Simulation summary

With r²SCAN, we obtain for Cu3GaO6 (No. 206) a volume of 9.8 Å³/atom.
With r²SCAN, we obtain for the (100) ordered TlSn0.5Ge0.5Te2 surface (No. 121) a surface energy of 0.16 J/m2.
Calculations on the (103) TaPtCu surface (No. 62) with r²SCAN yield a surface energy of 1.97 J/m2.
With r²SCAN, we obtain for ordered Ta0.5Nb0.5Ir3 (No. 225) a bulk modulus of 345 GPa.
Calculations on Heusler Co2MnSi (Fm-3m) with r²SCAN yield a formation energy of -0.49 eV/atom. In the lab, it shows a formation enthalpy of -169 kJ/mol (at 298 K, by direct synthesis calorimetry).
With r²SCAN+U+rVV10, we obtain for NiSn2O5 (Pm) a volume of 11.3 Å³/atom.
Calculations on CuHf6O13 (No. 2) with r²SCAN yield a theoretical least direct gap of 1.59 eV.
Calculations on LiBe4N3 (P21) with r²SCAN yield a shear modulus of 103 GPa and a Young's modulus of 253 GPa.
With r²SCAN, we obtain for ScTi2Mn (No. 129) a largest atomic moment of 3.88 μB, a magnetisation of 0.02 T and a size of the spin polarisation at Fermi level of 61 %.
With r²SCAN+U, we obtain for MnCrOF2 (P-1) a theoretical least direct gap of 1.63 eV.
Calculations on ZrNiCu2 (No. 62) with r²SCAN yield a formation energy of -0.22 eV/atom.
With r²SCAN, we obtain for Zr3MoN5 (No. 11) a largest atomic moment of 0.90 μB and a magnetisation of 0.00 T.
With r²SCAN+rVV10, we obtain for GeAs2Se5 (P21) a theoretical least direct gap of 1.10 eV.
With r²SCAN+rVV10, we obtain for Mn3InGaAs4 (No. 160) a largest atomic moment of 4.13 μB, a magnetisation of 0.00 T, a size of the spin polarisation at Fermi level of 0.00 % and a lead of parallel spins over the best other order of -14 meV per magnetic atom.
With r²SCAN+rVV10, we obtain for ordered ZnTe0.5S0.5 (No. 92) a net magnetic moment of 0.00 μB/atom.
Calculations on BaFe2O3(OH)2·7H2O (No. 2) with r²SCAN+U+rVV10 yield a shear modulus of 9 GPa and a Young's modulus of 24 GPa.